- C-type yttrium oxide, aluminum-hafnium pair (Al<sub>Y</sub>–Hf<sub>Y</sub>): PBE0 binding energy (energy released on pairing) for (Al<sub>Y</sub>-Hf<sub>Y</sub>)<sup>2+</sup> from Al<sub>Y</sub><sup>+</sup> + Hf<sub>Y</sub><sup>+</sup> -0.02 eV, binding energy (energy released on pairing) for (Al<sub>Y</sub>-Hf<sub>Y</sub>)<sup>+</sup> from Al<sub>Y</sub><sup>0</sup> + Hf<sub>Y</sub><sup>+</sup> 0.21 eV, binding energy (energy released on pairing) for (Al<sub>Y</sub>-Hf<sub>Y</sub>)<sup>0</sup> from Al<sub>Y</sub><sup>0</sup> + Hf<sub>Y</sub><sup>0</sup> 0.36 eV, binding energy (energy released on pairing) for (Al<sub>Y</sub>-Hf<sub>Y</sub>)<sup>-</sup> from Al<sub>Y</sub><sup>-</sup> + Hf<sub>Y</sub><sup>0</sup> 0.36 eV
- ZnGeAsP (space group Cc), Ge on Zn's site: r2SCAN with HSE06 band edges (remark: further charges may be stable) number of unpaired spins in charge state +2 0.00, number of unpaired spins in charge state +1 1, number of unpaired spins in charge state 0 0.00
- MgPd2PtO6 (space group Cmmm), (110) surface, ending in half a plane of O over O and MgPd and, on the other side, ending in half a plane of O over O and PdPt: r2SCAN average surface energy of the two slab faces 1.99 J m-2, average of the principal surface stresses (mean of both faces, tension positive) 1.6 N/m
- Ba(ClO<sub>3</sub>)<sub>2</sub>·H<sub>2</sub>O (space group C2/c, no. 15), lithium in an interstitial position (Li<sub>i</sub>), in equilibrium with the phases into which the crystal would decompose: r2SCAN with HSE06 band edges (remark: further charges may be stable) defect formation energy ΔH<sub>D</sub>,q (q = +1, E<sub>F</sub> = E<sub>V</sub>) -2.11 eV
- CaMgAsO<sub>4</sub>F (space group C2/c, no. 15), arsenic monovacancy (V<sub>As</sub>): r2SCAN with HSE06 band edges E(0/−) - E<sub>VBM</sub> 3.60 eV, E<sub>CBM</sub> - E(0/−) 2.72 eV, E(−/2−) - E<sub>VBM</sub> 4.07 eV, E<sub>CBM</sub> - E(−/2−) 2.25 eV, E(2−/3−) - E<sub>VBM</sub> 4.27 eV, E<sub>CBM</sub> - E(2−/3−) 2.05 eV
- ZnCu<sub>2</sub>GeSe<sub>2</sub>S<sub>2</sub> (111) (space group Fmm2, no. 42), a half layer of Zn termination above S, from the bulk band edges: r2SCAN ionization energy 5.33 eV
- AgTlTe (100) (space group Pnma, no. 62), Tl termination above Ag: r2SCAN+rVV10 E<sub>surf</sub> 0.39 J m-2
- Sn<sub>5</sub>Nb<sub>6</sub> (011) (space group Immm, no. 71), 2 Sn termination above 2 Nb: r2SCAN work function φ 4.62 eV
- VMg<sub>2</sub>N<sub>3</sub> (space group Cmc2<sub>1</sub>, no. 36), interstitial magnesium (Mg<sub>i</sub>): r2SCAN with HSE06 band edges (remark: further charges may be stable) 300 K emission peak width (FWHM) for capture of a VBM hole by the +1 charge state 0.45 eV
- CaSc2S4 (space group Pnma), S vacancy, site 4c at 0.47 0.25 0.28, in the growth that favours it most: r2SCAN with HSE06 band edges (remark: further charges may be stable) formation energy with the Fermi level at midgap 0.63 eV
- diamond cubic silicon, tin-carbon pair (Sn<sub>Si</sub>–C<sub>i</sub>): r2SCAN E(+/0) - E<sub>VBM</sub> 0.14 eV, E(0/−) - E<sub>VBM</sub> 0.76 eV
- alpha-alumina, carbon-chlorine pair (C<sub>Al</sub>–Cl<sub>O</sub>): HSE06 (remark: C_Al–Cl_O can rearrange into a lower defect) μ<sub>spin</sub>(q = +2) 0 μB, μ<sub>spin</sub>(q = +1) 1 μB, μ<sub>spin</sub>(q = 0) 0 μB
- Ca2Sb2S5 (space group P21/c), N on S's site, site 4e at 0.5 0.01 0.65, in the growth that favours it most: r2SCAN+rVV10 with HSE06 band edges formation energy with the Fermi level at midgap 2.38 eV
- Ca<sub>3</sub>SeS<sub>2</sub> (10-11) (space group P-3m1, no. 164), a half layer of Ca termination above S, Ca and Se: r2SCAN E<sub>surf</sub> 0.78 J m-2
- LaZnGa (space group P63/mmc), (10-10) surface, ending in 2 La over ZnGa: r2SCAN work function φ 2.38 eV
- ordered Ga<sub>0.25</sub>Al<sub>0.75</sub>N (space group P-43m, no. 215), iron incorporated on the gallium sublattice (Fe<sub>Ga</sub>): r2SCAN with HSE06 band edges photoluminescence linewidth at 300 K for recombination of a conduction-band electron with the defect in charge state +1 0.54 eV
- epsilon-FeSi (space group P213), (100) surface, ending in FeSi over FeSi: r2SCAN average surface energy of the two slab faces 2.16 J m-2, average of the principal surface stresses (mean of both faces, tension positive) 1.1 N/m
- C4H4N4O2Zn (space group P21/c), (11-1) surface, ending in half a plane of O2H2 over N: r2SCAN+rVV10 E<sub>surf</sub> 0.39 J m-2
- tetragonal rutile tin dioxide, nitrogen-zinc pair (N<sub>O</sub>–Zn<sub>Sn</sub>): HSE06 E(3+/2+) - E<sub>VBM</sub> 1.67 eV, E<sub>CBM</sub> - E(3+/2+) 1.17 eV, E(2+/0) - E<sub>VBM</sub> 2.21 eV, E<sub>CBM</sub> - E(2+/0) 0.63 eV, E(0/2−) - E<sub>VBM</sub> 2.24 eV, E<sub>CBM</sub> - E(0/2−) 0.60 eV
- NiHoB<sub>4</sub> (111) (space group I4/mmm, no. 139), 3 B termination above 4 B: r2SCAN B surface-atom displacement along the outward normal, referenced to the slab center -0.17 Å
- Cu<sub>2</sub>BaGeSe<sub>4</sub> (space group P3<sub>1</sub>21, no. 152), hydrogen in an interstitial position (H<sub>i</sub>): r2SCAN+rVV10 with HSE06 band edges (remark: further charges may be stable) zero-phonon line (ZPL) for electron capture at q = +1 0.99 eV, reorganization energy for electron capture by the q = +1 defect 0.92 eV
- SrPtIn2 (space group Cmcm), (010) surface, ending in Sr over 2 In: r2SCAN azimuthally averaged tensile surface stress 0.6 N/m
- FeTi<sub>0.5</sub>Si<sub>0.5</sub> (space group Pm-3m, no. 221), disordered solid solution: HSE06 theoretical bandgap 1.03 eV; vs expt.: FeSi0.5Ti0.5 (full Heusler L2_1, Fm-3m): band gap = 0.4 eV (film, 300 K, optical absorption)
- Zr<sub>3</sub>Sr<sub>2</sub>O<sub>8</sub> (space group C2/m, no. 12), interstitial zirconium (Zr<sub>i</sub>): r2SCAN with HSE06 band edges zero-phonon energy for hole capture at a centre of charge +3 3.94 eV, relaxation energy E<sub>rel</sub> (hole capture, initial charge +3) 1.16 eV, luminescence band maximum for radiative capture of a hole by the defect with charge +3 2.78 eV, 300 K emission peak width (FWHM) for capture of a VBM hole by the +3 charge state 0.68 eV